First-principles data

DFT (LDA) gives a boron-for-carbon substitution (BC) in Si3C in R3m (with 11.1% boron) a mean density of states in a window of roughly ±0.4 eV centred on E_F of 0.213 states/eV per atom.
DFT-PBEsol predicts that a 2D form of TlGaSeTe has a mean density of states in a window of roughly ±0.4 eV centred on E_F of 0.116 states/eV per atom.
WC predicts that a manganese-for-hafnium substitution (MnHf) in HfTa2C3 in I4/mmm (1/5 substitution) has a mean density of states in a window of roughly ±0.4 eV centred on E_F of 0.327 states/eV per atom.
r²SCAN+rVV10 gives a neutral Se vacancy (site 3 of 3) in Pt4S3Se3Te2 in Pm (24-atom cell) a mean density of states in a window of roughly ±0.4 eV centred on E_F of 0.255 states/eV per atom.
DFT-PBE gives a neutral cadmium vacancy (VCd) in Ni3Sn-type Mg0.75Cd0.25 (calculated in a cell of 24 atoms) (remark: doubtful) a mean density of states in a window of roughly ±0.4 eV centred on E_F of 0.381 states/eV per atom.
vdW-DF-C09 predicts that YScB4 in Pmmm has a mean density of states in a window of roughly ±0.4 eV centred on E_F of 0.326 states/eV per atom.
DFT-PBE gives L12 tantalum trialuminide a mean density of states in a window of roughly ±0.4 eV centred on E_F of 0.558 states/eV per atom.
DFT (LDA) predicts that a sheet of HfSn2Te3Se3 has a mean density of states in a window of roughly ±0.4 eV centred on E_F of 0.294 states/eV per atom.
AM05 predicts that MgGa3 in P63/mmc (remark: doubtful) has a mean density of states in a window of roughly ±0.4 eV centred on E_F of 0.399 states/eV per atom.
LAK gives a neutral gold vacancy (VAu) in ScAu3 in P63/mmc (calculated in a cell of 24 atoms) a mean density of states in a window of roughly ±0.4 eV centred on E_F of 0.471 states/eV per atom.
DFT-PBEsol predicts that Ta3TiC4 in P4/mmm has a mean density of states in a window of roughly ±0.4 eV centred on E_F of 0.302 states/eV per atom.
DFT-PBEsol gives rutile vanadium dioxide a mean density of states in a window of roughly ±0.4 eV centred on E_F of 0.536 states/eV per atom, a spin polarisation of the electronic states near the Fermi level of 70.69 % and a maximum site-projected spin moment of 0.794 Bohr magnetons.
r²SCAN+rVV10 gives cubic lutetium dihydride a mean density of states in a window of roughly ±0.4 eV centred on E_F of 0.182 states/eV per atom.
DFT-PBE predicts that a boron-for-carbon substitution (BC) (site 2 of 2) in Si2CGe in R3m (1/8 substitution) has a mean density of states in a window of roughly ±0.4 eV centred on E_F of 0.176 states/eV per atom.
DFT-PBEsol predicts that YNiRh4 in Cmmm has a mean density of states in a window of roughly ±0.4 eV centred on E_F of 1.244 states/eV per atom.
DFT-PBE predicts that antimony (Sb) in Fm-3m has a mean density of states in a window of roughly ±0.4 eV centred on E_F of 0.740 states/eV per atom.
DFT (LDA) gives a phosphorus-for-nitrogen substitution (PN) in δ′-dititanium nitride in I41/amd (1/10 substitution) a mean density of states in a window of roughly ±0.4 eV centred on E_F of 0.538 states/eV per atom.
DFT-PBE predicts that a neutral oxygen interstitial (O_i) in HgBa2CuO4 in P4/mmm (calculated in a cell of 32 atoms) (remark: doubtful) has a mean density of states in a window of roughly ±0.4 eV centred on E_F of 0.335 states/eV per atom.
LAK predicts that Pt3PdGeSi3 in Pm has a mean density of states in a window of roughly ±0.4 eV centred on E_F of 0.253 states/eV per atom.
DFT-PBE predicts that calcite-type titanium borate (remark: doubtful) has a mean density of states in a window of roughly ±0.4 eV centred on E_F of 0.522 states/eV per atom and a spin polarisation of the electronic states near the Fermi level of 99.15 %.
DFT (LDA) predicts that face-centered cubic hafnium has a mean density of states in a window of roughly ±0.4 eV centred on E_F of 1.401 states/eV per atom.
LAK predicts that TaCuAl2 in Fmmm (remark: doubtful) has a mean density of states in a window of roughly ±0.4 eV centred on E_F of 0.833 states/eV per atom.
DFT-PBE gives Na substituting for Hf in HfTiBN in R3m (1 in 7) a mean density of states in a window of roughly ±0.4 eV centred on E_F of 0.313 states/eV per atom.
DFT-r2SCAN gives body-centered cubic molybdenum a mean density of states in a window of roughly ±0.4 eV centred on E_F of 0.576 states/eV per atom, a polarization-averaged intraband plasma energy of 8.843 eV and a directionally averaged resistivity–mean free path product of 6.116 10⁻¹⁶ Ω m². In the lab, Mo (Im-3m) shows a plasma energy of 5.78 eV (from infrared Drude fit, optical). In the lab, Mo (Im-3m) shows a product of resistivity and mean free path of 6.2 10⁻¹⁶ Ω m² (film, 295 K, by Fuchs' model, Fuchs-Sondheimer fit of resistivity against thickness).
LAK predicts that CuAu-type NaBi has a mean density of states in a window of roughly ±0.4 eV centred on E_F of 0.342 states/eV per atom.
revPBE gives Sn substituting for W in VWN2 in Pmm2 (25% Sn) (remark: doubtful: the average over energy may be far from the value at the Fermi level itself, and can even change the other way) a mean density of states in a window of roughly ±0.4 eV centred on E_F of 0.401 states/eV per atom.
DFT-PBE predicts that a neutral Ag vacancy (site 2 of 3) in Au3Ag5 in P-6m2 (24-atom cell) has a mean density of states in a window of roughly ±0.4 eV centred on E_F of 0.291 states/eV per atom.
DFT-PBEsol gives a sulfur-for-iodine substitution (SI) in La2Al2I in P63/mmc (with 12.5% sulfur) a mean density of states in a window of roughly ±0.4 eV centred on E_F of 0.484 states/eV per atom.
DFT-PBE gives a vanadium-for-tantalum substitution (next to 4 Fe and 4 Ta) in Ta3Fe in Fm-3m (1/24 substitution) a mean density of states in a window of roughly ±0.4 eV centred on E_F of 0.797 states/eV per atom.
DFT (LDA) gives a neutral Mo-on-Ti antisite (site 2 of 2) in Ti2Mo2C3 in R3m (28-atom cell) a mean density of states in a window of roughly ±0.4 eV centred on E_F of 0.492 states/eV per atom.
DFT-PBEsol gives a neutral boron interstitial defect (B_i) in zirconium nitride (ZrN) in P63/mmc (calculated in a cell of 36 atoms) a mean density of states in a window of roughly ±0.4 eV centred on E_F of 0.261 states/eV per atom.
DFT-PBE gives Fe6PtNi in Fm-3m a mean density of states in a window of roughly ±0.4 eV centred on E_F of 1.126 states/eV per atom, a spin polarisation of the electronic states near the Fermi level of -53.09 % and a maximum site-projected spin moment of 2.639 Bohr magnetons.